B1 SrS: calculated and measured properties

TO phonon: calculated: r²SCAN 184 cm⁻¹; HSE06 181 cm⁻¹; rVV10 183 cm⁻¹; GGA-PBE 172 cm⁻¹; revPBE 162 cm⁻¹; PBE0 181 cm⁻¹; GGA-PBEsol 184 cm⁻¹; LDA 193 cm⁻¹; HSEsol 189 cm⁻¹; r2SCAN+rVV10 191 cm⁻¹; OFR2 188 cm⁻¹; r2SCAN0 188 cm⁻¹; BLYP 161 cm⁻¹; optB86b-vdW 188 cm⁻¹ | expt.: 194 cm⁻¹ (NaCl type); 185 cm⁻¹
Formation energy: calculated: RPBE -2.086 eV/atom; HSE06 -2.332 eV/atom; PBE+D3(BJ) -2.355 eV/atom; SCAN -2.45 eV/atom; r²SCAN -2.468 eV/atom; PBE0 -2.359 eV/atom; BEEF-vdW, with its ensemble's spread -2.263 eV/atom; PET-OMat-S (machine-learned potential) -2.156 eV/atom; LDA -2.321 eV/atom; MACE-MPA-0 (a learned potential that was trained on PBE), at its own relaxed structure and not DFT's -2.144 eV/atom; PET-OMATPES (a learned potential that was trained on r2SCAN), at its own relaxed structure and not DFT's -2.442 eV/atom; BLYP -2.294 eV/atom; GGA-PBE -2.164 eV/atom; rVV10 -2.287 eV/atom | expt.: -472.4 kJ/mol, or -2.448 eV/atom (formation enthalpy, 298 K); -452.3 kJ/mol, or -2.344 eV/atom (formation enthalpy, 298 K)
Cohesive energy: calculated: AFQMC on cohesion (with the RPA's size correction) 4.84 eV/atom; diffusion Monte Carlo, on the r2SCAN+rVV10 structure 4.73 eV/atom; diffusion Monte Carlo on cohesion (with LDA's fixed nodes) 4.76 eV/atom; r2SCAN+rVV10 5 eV/atom; RPA, on the r2SCAN+rVV10 structure 4.62 eV/atom; AFQMC, on the r2SCAN+rVV10 structure 4.83 eV/atom; GGA-PBE 4.5 eV/atom; r²SCAN 4.84 eV/atom; the RPA on formation and cohesion (on r2SCAN's orbitals) 4.61 eV/atom | expt.: 910 kJ/mol, or 4.72 eV per atom (heats of formation); 218.4 kcal/mol, or 4.735 eV per atom (experimental atomization energy per formula unit); 212 kcal/mol, or 4.6 eV per atom (0 K)
Electronic dielectric constant: calculated: B3LYP 4.09; PBE0 4.16; r2SCAN, on the r2SCAN+D4 structure 4.29; r2SCAN+rVV10 with independent particles and HSE06's gap, on the r2SCAN+rVV10 structure 4.29; r²SCAN 4.27; BLYP 4.43; r2SCAN, on the r2SCAN+rVV10 structure 4.29; r2SCAN+D3(BJ)-ATM 4.295; GGA-PBEsol 4.848; HSE06 4.2; HSE06+D3 4.28; r2SCAN with independent particles and HSE06's gap 4.24; LDA 4.99; GGA-PBE 4.651 | expt.: 4.36 (rock-salt); 4.4 (rock-salt)
Volume: calculated: BEEF-vdW 28.22 Å³/atom; RPBE 28.88 Å³/atom; revPBE+D3 26.66 Å³/atom; PET-OMATPES (a learned potential that was trained on r2SCAN), at its own relaxed structure and not DFT's 27.65 Å³/atom; vdW-DF2 29 Å³/atom; MACE-MPA-0 (machine-learned potential) 27.83 Å³/atom; PET-OMat-S+D3(BJ) (machine-learned potential) 26.88 Å³/atom; PBE+D3 27.15 Å³/atom; r²SCAN 27.63 Å³/atom; LDA 25.84 Å³/atom; GGA-PBE 27.85 Å³/atom; GGA-PBEsol 26.68 Å³/atom; CHGNet 0.3.0 (machine-learned potential) 27.93 Å³/atom; revPBE 28.55 Å³/atom | expt.: 27.27 Å³/atom (diffraction); 27.14 Å³/atom (diffraction); 27.26 Å³/atom (diffraction)
Melting point: calculated: r²SCAN 2638 K | expt.: 2227 °C, or 2500 K (cubic)